MACE-MPA-0 (machine-learned potential) gives W₃Mo₄ (I4/mmm) a volume of 16 Å³/atom.

PET-OMat-S (machine-learned potential) predicts that AgAl₂S₄ (P4̄2m) has a volume of 23 Å³/atom.

B3PW91 predicts that Ga₄PAsSb₂ (Amm2) (P = 1 GPa) has a volume of 25 Å³/atom.

PET-OMat-S (machine-learned potential) predicts that Li₃MgPt₄Zn₄ (Cm) has a volume of 14 Å³/atom.

PBEsol predicts that TaVPd (P4mm) (at 1.5 GPa) has a volume of 15 Å³/atom.

TM predicts that K2ZrI4Br2 (I4/m) has a volume of 38 Å³/atom.

PBEsol gives MgVO₃ (Cmcm) a volume of 14 Å³/atom. Experiment gives MgVO3 (Cmmm) a volume of 13.88 Å³/atom (diffraction).

PBEsol predicts that TaRuCoNi (Pmmm) has a volume of 13 Å³/atom.

r2SCAN predicts that Ti₃Si₅C₈ (P3m1) (-1% biaxial strain parallel to (112̄0)) has a volume of 11 Å³/atom.

PBEsol predicts that Y₄SnPTe₂ (P2/m) (P2/m ordered phase, 46% dissimilar pairs) has a volume of 27 Å³/atom.

r2SCAN gives CoCu₃Al₆ (P3m1) a volume of 14 Å³/atom.

PET-OMat-S (machine-learned potential) predicts that AgFe2GaTe4 (P1) (remark: not the ground state) has a volume of 30 Å³/atom.